Within PBEsol+DMFT, A15 V3Pt (Pm-3n) is found to have a largest lasting magnetic moment of any d shell in the paramagnetic regime of 0.318 μ_B, a largest equal-time local magnetic moment of any d shell of 1.908 μ_B and a quasiparticle mass renormalisation of 1.339. L10 NiFe (+1.5% [100] uniaxial strain) was studied in DFT (PBEsol), where its total magnetic moment per atom equals 1.62 μB/atom. Experimentally, unstrained NiFe (alloy, Fm-3m) has a saturation moment per atom of 1.64 μB (magnetic induction). Within r2SCAN+rVV10, 1T-hafnium(IV) selenide (biaxially strained by +1.5% in the (0001) plane) is found to have a mean atomic volume of 25.8 Å³/atom. Within DFT-LDA, Fe5Al2 (R-3m) is found to have a calculated electronic band gap of 0.00 eV. InAuNiSn (P3m1) (+1.5% equibiaxial strain in (11-20), other strain components zero) was studied in HSE06 hybrid DFT, where its near-Fermi-level density of states (DOS, window half-width ≈ 0.2 eV) equals 0.408 states/eV per atom, its average v_F equals 9.564 10⁵ m/s and its average of the two in-plane principal stresses (tension taken as positive) equals 3.262 GPa. Within vdW-DF-C09, MgTiCu4 (F-43m) is found to have a near-Fermi-level density of states (DOS, window half-width ≈ 0.2 eV) of 0.559 states/eV per atom. Within r2SCAN+rVV10, TaW₂S₂Se₄ (P3m1) is found to have a frequency of the lowest Γ-point optical mode (negative values denote imaginary frequencies) of 16.40 1/cm. Mg₂SSe (I-42d) was studied in DFT-LDA, where its mean atomic volume equals 23.5 Å³/atom.